Computed values

| Compound | Symmetry | Case | expt. | Method | Remark | Result |
|---|---|---|---|---|---|---|
| Ga3Al3As5Sb | P3m1 | +2% biaxial strain in the (0001) plane | - | r2SCAN | - | lowest optical phonon at the zone centre (negative if imaginary) 39.47 cm⁻¹ |
| B19 TiPt | Pmma | - | a = 4.592, b = 2.761, c = 4.838 Å (powder, on the paper's own axes) | PBE | - | density 12.88 g/cm³; mean distance to the nearest neighbour 2.755 Å; lattice constant a 4.628 Å; lattice constant b 2.776 Å; lattice constant c 4.878 Å; mean distance from the Pt site to its 12 nearest neighbours 2.809 Å |
| GaBNSb | R3m | - | - | r2SCAN | doubtful | density of states within about 0.2 eV of the Fermi level 0.111 states/eV per atom |
| FeCoNi2B2 | Fmm2 | - | - | MACE-MPA-0 (machine-learned potential) | - | formation energy -0.26 eV per atom |
| W3GePb5 | Fmm2 | - | - | r2SCAN | doubtful: it includes the strain energy of another functional's geometry | formation energy 0.91 eV per atom |
| trigonal Te | P3221 | +1.6% uniaxial strain along [11-20] | unstrained Te (P3221): volume 33.77 Å³/atom (diffraction) | LDA | - | volume 31.1 Å³ per atom |
| LiSbS2 | I41/amd | - | - | WC | - | formation energy -0.73 eV per atom |
| beta-tin-type InSb | - | - | - | PBEsol | - | density of states at the Fermi level 0.398 states/eV per atom; mean Fermi velocity 12.38 10⁵ m/s |
| NaRb3H4 | Pmmm | -0.5% uniaxial strain along [010] | - | PBE | - | energy relative to the unstrained cell 0.142 meV/atom; uniaxial stress, positive in tension -0.127 GPa |
| VZrSe4 | - | atomically thin sheet, +2.4% biaxial strain in its plane | - | PBE | - | computed band gap 0.00 eV |
| GdNi9Sn2 | P4/mbm | - | - | PBE+U | - | magnetic moment 0.57 μB per atom |
| In3Al3N4As2 | P3m1 | - | - | MACE-MPA-0 (machine-learned potential) | - | volume 17.2 Å³ per atom |
| β-MoSi2 | P6_222 | - | MoSi2 (I4/mmm): shear modulus 191 GPa, Young's modulus 407 GPa (ceramic, sintered) | PBE | - | shear modulus (Hill average) 149.5 GPa; Young's modulus (Hill average) 361.4 GPa; elastic constant C11 405.4 GPa; elastic constant C12 73.28 GPa; elastic constant C13 123.2 GPa; elastic constant C33 415.0 GPa |
| Lu2CoGa3 | P6_3/mmc | - | volume 18.46 Å³/atom (diffraction) | PBE | - | volume 18.4 Å³ per atom |
| NbSi3C4 | P3m1 | - | - | r²SCAN+rVV10 | - | density of states within about 0.2 eV of the Fermi level 0.295 states/eV per atom |
| ZnAu2SiS4 | - | atomically thin sheet | - | PBEsol | - | electron affinity 3.48 eV |